CsClF₆ in R3̄ | SevenNet-l3i5 (machine-learned potential) | GH: 5.03 GPa | Young's modulus E in the Hill approximation: 13.21 GPa | elastic stiffness coefficient c11: 14.73 GPa | elastic stiffness coefficient c12: 6.95 GPa | elastic stiffness coefficient c13: 9.23 GPa | elastic stiffness coefficient c33: 36.73 GPa
TaMoIr₄Co₂ in Pm | r2SCAN | crystal density: 17.62 g/cc | mean distance to the closest neighbouring atom: 2.610 Å | average distance between Ta and its 12 nearest neighbours: 2.702 Å | average distance between Mo and its 12 nearest neighbours: 2.690 Å
HfZr3O8 in I-42m | DD-r2SCANH | calculated largest Eg near the Fermi energy: 6.348 eV | calculated E_gap (HOMO-LUMO): 6.348 eV
Co₃Pt₂Al, (110) surface slab, ~8 Å thick ({110} of the parent tetragonal lattice), outermost Al replaced by Cu | HSE06 | calculated VBM–CBM gap: 0.0 eV
Mg₂ZnV₂O₈ in C2/m | PBEsol (remark: doubtful) | effective mass of electrons: 4.18 m_e
(100) BaFeRhAs₂ surface in I4̄m2, slab thickness = 7.9 Å | HSE12 (remark: doubtful: it includes the strain energy of another functional's geometry) | γ_surf: -0.2 J/m²
SnSSe in R3m, neutral Se vacancy (site 1 of 2), 24-atom cell, from the pure elements | r2SCAN | defect formation energy: 1.4 eV
(010) wurtz-stannite Ag₂ZnSiS₄ surface, slab thickness = 13.8 Å | optB88-vdW | calculated VBM–CBM gap: 1.7 eV [measured: bulk Ag2ZnSiS4 (Pc): optical gap = 3.28 eV (at an unstated temperature, by diffuse reflectance spectroscopy)]